Formula  Symmetry  Case  Functional  Result  experiment
Sc2ZrAs2S2  Pmmm  -  rSCAN  density of states within about 0.2 eV of the Fermi level 0.369 states/eV per atom  -
Ge3 Sn1  P-4m2  +1% (100) biaxial strain  WC  density of states within about 0.2 eV of the Fermi level 0.075 states/eV per atom  -
Ag1 As1 O3  C2/c  [100], [010] shear strain component = +3.6%  PBE+D4  computed band gap 0.79 eV  -
tetragonal La$_2$CoO$_4$  I4/mmm  -  SevenNet-l3i5 (machine-learned potential)  lowest optical phonon at the zone centre (negative if imaginary) 39.50 cm⁻¹  -
HfZrSe4  Pmmn  -  DFT (PBE)  volume 24.1 Å³ per atom  -
C1 N2 Nb1 Ta1 V1  Amm2  +3% biaxial strain parallel to (010), zero out-of-plane strain  SCAN  density of states within about 0.4 eV of the Fermi level 0.290 states/eV per atom  -
anatase TiO$_2$  I4$_1$/amd  at a pressure of 12 GPa  GFN1-xTB (tight binding)  volume 9.3 Å³ per atom  TiO2 (I41/amd) at ambient pressure: volume = 11.37 Å³/atom (298 K, diffraction)
intermetallic MgHf$_2$Nb  Pmm2  -  DFT (PBEsol)  density of states within about 0.4 eV of the Fermi level 1.018 states/eV per atom  -